DFT results

Compound & Symmetry & System & Functional & Remark & Computed band-gap energy [eV] & measured \\
\hline
CoReSi & P$\bar{6}$2m & - & PBEsol+DMFT & - & 0.00 & - \\
Pb$_{4}$Si$_{3}$Sn$_{5}$ & P3m1 & same cell size and shape as Sn$_{5}$Ge$_{4}$Si$_{3}$ & HSE06 & - & 0.00 & - \\
BaBi$_{2}$MnO$_{8}$ & C2/m & - & HSE06 & - & 2.42 & - \\
O$_{9}$Pb$_{3}$Ti$_{2}$Zr & Pm & - & revTPSS & - & 2.12 & - \\
Cd3ZnSSe3 & P3m1 & -0.75% uniaxial strain along [1-100] & HSE06 & - & 1.54 & - \\
Ag3Zn2F7 & I4/mmm & at 16 GPa & HSE06 & - & 3.21 & - \\
ScIn2SiS2 & C2/c & at 2 GPa & revTPSS & - & 0.00 & - \\
BaMn$_{2}$NP & Cmcm & external pressure of 5 GPa & PBEsol & not the ground state & 0.00 & - \\
Be2Zn5S7 & R3m & - & r2SCAN+rVV10 & - & 3.11 & - \\
Ga3AlAs4 & P3m1 & - & LDA & - & 0.50 & Ga0.75Al0.25As (alloy, F-43m): band gap = 1.81 eV (film, 300 K, direct, reflectivity) \\
CGe & P3m1 & - & GFN1-xTB (tight binding) & - & 3.01 & - \\
Bi3SbTe6 & R-3m & R-3m order with 0% unlike pairs & MS-B86bl & - & 0.33 & - \\
Li2HgGeS2Se2 & Fmm2 & +2% biaxial strain in the (001) plane & HSE06 & - & 2.01 & - \\
AgBiSe$_{2}$ & R3m & - & MN15 & - & 3.31 & AgBiSe2 (P-3m1): band gap = 0.6 eV (at an unstated temperature) \\
In5SbS4Te5 & P3m1 & - & rev-vdW-DF2 & - & 0.00 & - \\
F$_{3}$IPdTl$_{2}$ & Amm2 & - & HSEsol & - & 1.94 & - \\